First-principles data

## Ba$_{2}$MgO$_{6}$Se (Fm$\bar{3}$m, #225)
AM05 results
m$_{e}$*: 0.29 m0

## AsIn$_{4}$P$_{2}$Sb (P3m1, #156), biaxially strained by -1% in the (0001) plane
vdW-DF2 results
E$_{strain}$: 1.806 meV/atom
mean in-plane stress σ$_{∥}$ (positive = tensile): -0.895 GPa

## B$_{2}$Fe (Pnma, #62)
r²SCAN results
mean atomic volume: 7.1 Å³/atom
experiment: B2Fe (P6/mmm): volume 8.12 Å³/atom (diffraction)

## InPS$_{2}$Se$_{2}$ (P1, #1)
PBEsol+D3 results
m$_{e}$*: 0.31 m0

## AlAs$_{2}$Bi$_{3}$In$_{4}$ (Imm2, #44)
PET-OMAD-S (machine-learned potential) results
Hill shear modulus: 17.05 GPa
Hill Young's modulus E$_{H}$: 45.14 GPa
Voigt-Reuss-Hill Poisson ratio ν$_{VRH}$: 0.324
aggregate compressional wave velocity V$_{P}$: 3.186 km s⁻¹
transverse elastic wave velocity in the polycrystal: 1.626 km s⁻¹
θ$_{D}$ from the mean sound velocity: 169.9 K

## scheelite-type O$_{4}$SrW
GGA-PBEsol results
Hill shear modulus: 31.87 GPa
Hill Young's modulus E$_{H}$: 83.26 GPa
single-crystal elastic constant C11: 119.8 GPa
single-crystal elastic constant C12: 64.63 GPa
single-crystal elastic constant C13: 44.22 GPa
single-crystal elastic constant C33: 104.6 GPa

## Co$_{2}$HfSi$_{2}$ (I4/mmm, #139)
r²SCAN+SOC results
mean atomic volume: 13.1 Å³/atom

## Li3CeBi2 (P-3m1)
PET-OMat-S (machine-learned potential) results
lowest q = 0 optical phonon frequency ν$_{opt}$ (minus sign if imaginary): 61.54 cm-1